DFT results

At the SevenNet-l3i5+D3(BJ) (machine-learned potential) level, C46H26Br6N8O12 (space group P-1) shows a mean atomic volume of 11.1 Å3/atom.

According to bond-order (force field), Cd3Zn5Te8 (space group R3m) (at 6 GPa) has a mean atomic volume of 26.9 Å3/atom.

According to PET-OMat-S (machine-learned potential), Pt3Ni4Sn (space group C2/m) has a mean atomic volume of 13.8 Å3/atom.

At the DFT-PBEsol level, LiO (space group P6_3/mmc) (starting from the wurtzite structure) shows a mean atomic volume of 9.4 Å3/atom.

In experiments on CaWO4 (I41/a), the volume is 13.03 Å³/atom (diffraction). According to MACE-MPA-0 (machine-learned potential), scheelite CaWO4 has a mean atomic volume of 13.7 Å3/atom.

At the DFT-PBEsol level, AgZn2InSe4 (space group Pm) shows a mean atomic volume of 24.8 Å3/atom.

At the DFT-PBEsol level, NbW4Co5 (space group P4/mmm) shows a mean atomic volume of 13.1 Å3/atom.

At the DFT-PBEsol level, RuNi3Cu2 (space group P3m1) shows a mean atomic volume of 11.4 Å3/atom.

At the DFT-PBEsol level, BaAuP (space group P-6m2) (+1% axial strain in the [0001] direction) shows a mean atomic volume of 25.0 Å3/atom.

At the DFT (r2SCAN) level, Y2Sc2BiSe3 (space group Cmmm) shows a mean atomic volume of 24.0 Å3/atom.

According to DFT-PBEsol, Ir5Al6 (space group Immm) has a mean atomic volume of 14.2 Å3/atom.

According to rSCAN, BaAl2SnO6 (space group P4/mmm) has a mean atomic volume of 10.6 Å3/atom.

In the lab, unstrained Na5NpO6 (C2/m) shows a volume of 13.07 Å³/atom (298 K, diffraction). At the r2SCAN+D3(BJ)+SOC level, Na5NpO6 (space group C2/m) (+2.25% biaxial strain parallel to (100)) shows a mean atomic volume of 12.9 Å3/atom.

At the DFT-PBEsol level, SmCo2P2 (space group I4/mmm) (-1.6% uniaxial strain along [001]) shows a mean atomic volume of 13.8 Å3/atom.

According to DFT-PBEsol, HgCd2S2Se (space group P3m1) has a mean atomic volume of 26.2 Å3/atom.

At the SevenNet-0 (machine-learned potential) level, Mn3Ge (space group P6_3/mmc) (+1.6% axial strain in the [1-100] direction) shows a mean atomic volume of 12.1 Å3/atom.